DFT results

## Ge2N2O (Cmc2_1, No. 36)
r2SCAN meta-GGA results
volume: 14 A^3/atom
experiment: volume 13.68 Å³/atom (diffraction)

## ReNbS4 (P-6m2, No. 187)
PBE+D3(BJ) results
volume: 18 A^3/atom

## Ti3C2Al (P63/mmc)
DFT (PBE) results
volume: 13 A^3/atom

## SnAl (P-6m2, No. 187), under uniaxial strain of -1.5% in the [0001] direction
DFT-LDA results
volume: 24 A^3/atom